Simulation summary

compound & space group & functional & result & measured \\
\hline
orthorhombic IBr & No. 63 & rev-vdW-DF2 & density ρ 4.71 g/cm³; decomposition energy ΔE$_d$ (compound minus competing phases) -20 meV atom⁻¹ & IBr (orthorhombic, Cmc21): density 4.3 g/cm³ (298 K) \\
tetragonal Ti$_3$Al$_5$Ge$_2$ & No. 139 & r²SCAN & average volume per atom 15.8 Å^3/atom & - \\
cubic Pt$_4$Cu$_3$Al & No. 229 & r²SCAN & net magnetic moment μ 0.00 μB per atom & - \\
Mg4O3F2 & P-3m1 & vdW-DF3-opt2 & calculated E$_g$ 4.83 eV & - \\
monoclinic Al(OH)F$_2$·H$_2$O & No. 12 & r²SCAN+rVV10 & average volume per atom 8.7 Å^3/atom & - \\
LuVO$_3$ perovskite & - & PBE & largest atom-resolved magnetic moment 1.47 μ_B; μ_0M_s 0.42 T; magnitude of the spin polarization at the Fermi level 100 %; E(lowest non-FM order) − E(FM) 11 meV per magnetic atom & ordered moment 1.2 μB (single crystal, for V, single-crystal neutron diffraction and spherical neutron polarimetry) \\
double perovskite Ca$_2$FeReO$_6$ & - & r²SCAN+U & largest atom-resolved magnetic moment 3.44 μ_B; μ_0M_s 0.30 T; E(lowest non-FM order) − E(FM) 25 meV per magnetic atom & ordered moment 4 μB (for Fe, give or take 0.2, in one of two coexisting monoclinic phases, at 2 K, by neutron diffraction, on a powder), saturation moment per atom 0.24 μB (double perovskite) \\
Tl2AgTaS4 & Cm & r²SCAN+rVV10 & shear modulus G 8 GPa; E 20 GPa & - \\
monoclinic Li$_2$MoO$_3$ & No. 12 & r²SCAN & average volume per atom 8.7 Å^3/atom & - \\
stannite-type Cu$_2$MnSnS$_4$ & - & r²SCAN & density ρ 4.38 g/cm³; decomposition energy ΔE$_d$ (compound minus competing phases) 8 meV atom⁻¹; cohesive energy 3.86 eV/atom & density 4.32 g/cm³ (tetragonal, X-ray density) \\
tetragonal Ba$_3$BN$_3$ & No. 123 & r²SCAN & average volume per atom 21.1 Å^3/atom & - \\
FeTiMoSe4 & Cm & r²SCAN & heat of formation -0.71 eV/atom & - \\
cubic MgZnSi & No. 216 & HSE06 & density ρ 3.45 g/cm³; decomposition energy ΔE$_d$ (compound minus competing phases) 70 meV atom⁻¹ & - \\
tetragonal Ba$_3$Fe$_2$O$_6$ & No. 139 & r²SCAN+U & net magnetic moment μ 0.00 μB per atom & - \\
orthorhombic RbAg$_2$NbS$_4$ & No. 28 & r²SCAN+rVV10 & net magnetic moment μ 0.00 μB per atom & - \\
orthorhombic Ni$_5$Ga$_3$Ge$_2$ & No. 63 & r²SCAN & heat of formation -0.34 eV/atom & - \\